crystal  symmetry  system  theory  calculated bandgap [eV]  experimental value
MoWSe4  No. 187  -  PBE+D3(BJ)  0.8  Mo0.5W0.5Se2 (monolayer, P63/mmc): optical gap = 1.65 eV (monolayer, 12 K, photoluminescence)
Fe2AsBr  No. 187  -  DFT (r2SCAN)  0.0  -
trigonal Se  P3121  +1% biaxial strain in the (0001) plane  rVV10  0.6  unstrained Se (hexagonal selenium, P3121): band gap = 1.8 eV (quoted experimental value)
rock-salt CaS  No. 225  external pressure of 0.5 GPa  DFT (r2SCAN)  2.8  CaS (Fm-3m) at ambient pressure: band gap = 4.43 eV (roughly, an indirect gap between Γ and X, at an unstated temperature)
BiSbS3  -  two-dimensional crystal, at the lattice parameters of BiSbSe3  DFT-PBEsol  0.5  -
AlTa3C2 MAX phase  -  +1.5% isotropic strain within the (10-10) plane  optB88-vdW  0.0  -
Li2HSeCl  No. 74  -  PBE0  5.0  -
SnSi3Ge4  I-42m  +3.6% shear strain between [001] and [110]  DFT (r2SCAN)  0.5  -
Fe4N  No. 221  -  LDA (VWN)  0.0  -
Bi2Se3  -  two-dimensional crystal  HSE06@PBE  1.4  -
GaInCu2O4  No. 12  +2% strain along [001], no Poisson relaxation  r²SCANh+D4  1.5  -
kesterite SnCu2MgS4  -  -  HSEsol  1.4  SnCu2MgS4 (I-4): band gap = 1.55 eV (film, optical absorption)